At the r²SCAN-L level, Cr3Si in Pm-3n shows a mean atomic volume of 11.2 Å3/atom. Experimentally, Cr3Si (Pm-3n) has a volume of 11.81 Å³/atom (diffraction).
At the DFT-r2SCAN level, HfK2TeO6 in #225 (uniaxial strain ∥ [001]: -1.2%) shows a mean atomic volume of 12.7 Å3/atom.
According to DFT-r2SCAN, SiGeSe4O12 in P-1 has a mean atomic volume of 13.7 Å3/atom.
According to DFT-PBEsol, SnRbSb in #160 has a mean atomic volume of 38.1 Å3/atom.
According to DFT-PBEsol, BiInO4 in #65 (-0.75% isotropic strain within the (001) plane) has a mean atomic volume of 13.3 Å3/atom.
At the DFT-PBEsol level, Ti2HfBa3O9 in #164 shows a mean atomic volume of 13.1 Å3/atom.
According to DFT-PBEsol, Sn2Ag in #194 has a mean atomic volume of 23.1 Å3/atom.
At the OFR2 level, Bi2O2Se in #139 (under 7.5 GPa pressure) shows a mean atomic volume of 17.0 Å3/atom. In the lab, Bi2O2Se (I4/mmm) at ambient pressure shows a volume of 18.49 Å³/atom (diffraction).
At the SevenNet-l3i5 (machine-learned potential) level, ordered LiZnAs0.5P0.5 in #8 (uniaxial strain ∥ [100]: +1.2%) shows a mean atomic volume of 16.3 Å3/atom.
At the DFT (LDA) level, Al3CuPd2 in #164 shows a mean atomic volume of 13.4 Å3/atom.
According to DFT-PBEsol, CdSnO3 in P21/m (-1.5% uniaxial strain along [010]) has a mean atomic volume of 14.9 Å3/atom.
According to AM05, CdCa4Ba in #123 has a mean atomic volume of 37.3 Å3/atom.
According to vdW-DF2, ordered In0.6Al0.4As0.2Sb0.8 in #160 has a mean atomic volume of 35.2 Å3/atom.
According to DFT-r2SCAN, ordered PbSnS1.5Se0.5 in #166 has a mean atomic volume of 26.3 Å3/atom.
According to DFT-PBEsol, ordered SrLuCuSe1.5S1.5 in #8 (uniaxial strain ∥ [010]: +3%) has a mean atomic volume of 21.9 Å3/atom.
According to DFT-r2SCAN, ZnBeCaTe3 in #156 has a mean atomic volume of 30.7 Å3/atom.
According to DFT-HSE06, ordered In0.2Ga0.8P0.4As0.6 in #160 (under 2 GPa pressure) has a mean atomic volume of 22.4 Å3/atom.
At the DFT-PBEsol level, Nb2TaN5 in #36 shows a mean atomic volume of 12.7 Å3/atom.
According to AM05, InCu2Au3 in #187 has a mean atomic volume of 16.0 Å3/atom.
At the MACE-MPA-0 (machine-learned potential) level, CuAcOTe in #129 (-1% isotropic strain within the (001) plane) shows a mean atomic volume of 21.7 Å3/atom.
At the DFT (LDA) level, ZnLa2O2 in #139 shows a mean atomic volume of 20.6 Å3/atom.
At the DFT (LDA) level, Cd4SnSe5 in #82 (+3% isotropic strain within the (001) plane) shows a mean atomic volume of 29.7 Å3/atom.
According to BEEF-vdW, SbTe2 in #12 has a mean atomic volume of 34.4 Å3/atom.
According to OFR2, Sn2Cu2Zr in #139 has a mean atomic volume of 18.6 Å3/atom.